Simulation summary

We ran SCAN on theta-alumina (+0.8% biaxial strain in the (001) plane) and found that its effective mass of electrons is 0.38 m_0.
Experiment gives Cd0.25Zn0.75Se (alloy, F-43m) a band gap of 2.46 eV (film, 15 K, photoluminescence). We ran rSCAN on ordered Cd0.25Zn0.75Se [Pm] and found that its calculated band gap is 1.56 eV.
In the lab, PbTiO3 (P4mm) shows a Debye temperature of 337 K (polycrystal, calorimetric, specific heat). When cubic perovskite lead titanate is calculated with MACE-MPA-0 (machine-learned potential), the polycrystalline longitudinal sound velocity is 6.067 km s⁻¹, the aggregate shear-wave velocity VS is 3.335 km s⁻¹ and the Debye temperature from elastic constants is 476.2 K.
When ordered GeS0.25Se0.75 [Pm] (-2% biaxial strain in the (001) plane) is calculated with rev-vdW-DF2, the maximum distance from Ge to its first-shell neighbors is 2.605 Å and the perpendicular strain ε⊥ along the (001) normal is 0.667 %.